DFT results

CsRbTeI$_6$ (space group F$\bar{4}$3m); GGA-PBE; calculated E$_{gap}$ 1.35 eV
YScAlN3 (space group P3m1); r²SCAN; cell volume per atom 11.4 A^3/atom
ordered In$_{0.25}$Ga$_{0.75}$Se$_{0.25}$S$_{0.75}$ (space group P3m1); GW (G0W0@PBE); calculated E$_{gap}$ 2.01 eV
Ni$_2$InSb (space group Immm), external pressure of 4 GPa; GGA-PBE; density of states within about 0.2 eV of the Fermi energy 0.536 states/eV per atom; ⟨v$_F$⟩ 4.715 10⁵ m/s
PdPtNi$_6$ (space group P4/mmm), sheared by +3.38% between the [001] and [110] axes; EAM (force field); strain energy E$_s$ 4.136 meV atom⁻¹; shear stress 3.336 GPa
ScAlO$_3$ (scandium aluminate) (space group R3c), biaxial ε$_∥$ = +3%, (0001) plane; HSEsol; calculated E$_{gap}$ 6.23 eV
TaVNb$_2$S$_8$, 2D sheet; GGA-PBE; unit-cell parameter a 6.717 Å; b-axis lattice constant 11.64 Å; mean nearest-neighbour (NN) spacing 2.435 Å; vertical distance between the top and bottom atoms 3.094 Å; smallest first-neighbour distance of sulfur 2.407 Å; distance from sulfur to the furthest atom in its first coordination sphere 2.486 Å
CuZr (space group R-3m); GGA-PBE (remark: doubtful: it includes the strain energy of another functional's geometry); E − E(Cm) 300.4 meV atom⁻¹
GeSe$_2$ (germanium diselenide) (space group I$\bar{4}$2d); r²SCAN; calculated E$_{gap}$ 1.92 eV; vs measured: GeSe2 (P21/c): band gap 2.74 eV (at an unstated temperature)
TaMoSe2Te2 (space group P3m1), +1.6% biaxial strain in the (0001) plane; rev-vdW-DF2; cell volume per atom 24.3 A^3/atom
CaGa$_2$Se$_4$ (calcium selenogallate) (space group I$\bar{4}$); PET-OMAD-S (machine-learned potential) (remark: without LO-TO splitting); highest phonon wavenumber at q = 0 (without LO–TO splitting) 259 1/cm
ZrTa$_5$CN$_5$ (space group P3m1); PET-MAD-S 1.6 (machine-learned potential); cell volume per atom 10.9 A^3/atom
AlBNP (space group P$\bar{6}$m2); r²SCAN0 (remark: doubtful: the k-mesh, or the interpolation on it, may be too coarse); calculated E$_{gap}$ 2.06 eV
stishovite (silica) (space group P4$_2$/mnm), -2.4% [110] uniaxial strain; LDA; cell volume per atom 7.5 A^3/atom; vs measured: unstrained SiO2 (P42/mnm): volume 7.77 Å³/atom (300 K, diffraction)
SrZrSe$_3$ (strontium zirconium selenide) (space group P6$_3$/mmc); PET-OMat-S (machine-learned potential); cell volume per atom 27.8 A^3/atom
NiPt$_6$Si (space group P4/mmm); GGA-PBEsol; calculated E$_{gap}$ 0.00 eV
Nb$_2$Se$_5$ (space group I4/mmm), external pressure of 7.5 GPa; GGA-PBEsol; density ρ 5.708 g/cm3; mean nearest-neighbour (NN) spacing 2.463 Å; average nearest-neighbor distance at the 2-coordinate Se site 2.468 Å
TiC$_3$O$_8$ (space group C2); GGA-PBEsol; cell volume per atom 8.8 A^3/atom
K$_2$WCl$_6$ (potassium hexachlorotungstate(IV)) (space group Fm$\bar{3}$m), external pressure of 1 GPa; GGA-PBEsol; DOS(E$_F$) 1.119 states/eV per atom
ordered In$_{0.5}$Al$_{0.5}$P$_{0.5}$As$_{0.5}$ (space group R3m); revPBE; E$_{form}$ -0.39 eV/atom
ordered Ba$_{0.5}$Sr$_{0.5}$HfO$_3$ (space group Pmm2), biaxial ε$_∥$ = +2%, (100) plane; r²SCAN (remark: doubtful); hole effective mass (harmonic mean over directions) 1.409 m_0
Ga$_8$P$_3$NAs$_4$ (space group R3m); MACE-MPA-0 (machine-learned potential); cell volume per atom 21.0 A^3/atom
ordered In$_{0.25}$Al$_{0.75}$P$_{0.25}$As$_{0.75}$ (space group Pm), -0.8% [001] uniaxial strain; LDA; hole effective mass (harmonic mean over directions) 0.222 m_0
ordered MoS$_{0.5}$Se$_{1.5}$, 2D sheet; optB86b-vdW; electron effective mass m* 0.51 m_0
NaLaO$_2$ (sodium lanthanum oxide) (space group I4$_1$/amd); GGA-PBE; cell volume per atom 16.7 A^3/atom
MnNi$_2$ (space group P$\bar{3}$m1); GGA-PBE; cell volume per atom 10.8 A^3/atom
MgZnO2 (space group P3m1), -0.75% uniaxial strain along [11-20]; rigid-ion Morse (force field); strain energy E$_s$ 0.196 meV atom⁻¹; axial stress under uniaxial loading (tensile positive) -0.707 GPa
TaO2F (space group P42/mmc), at 4.5 GPa; GGA-PBE (remark: doubtful); electron effective mass m* 0.55 m_0
Bi$_5$SbTe$_9$, 2D sheet, biaxial in-plane strain ε = +1%; PBEsol+D3(BJ); electron effective mass m* 0.09 m_0
PbHg$_3$SeTe$_3$ (space group P4/mmm), lattice fixed to that of CdHg$_3$SeTe$_3$; GGA-PBE (remark: doubtful); density of states within about 0.2 eV of the Fermi energy 0.407 states/eV per atom
TiMoGeSi$_3$ (space group C2); GGA-PBEsol; cell volume per atom 13.9 A^3/atom
Cd2AgAl (space group F-43m); GGA-PBE; cell volume per atom 20.2 A^3/atom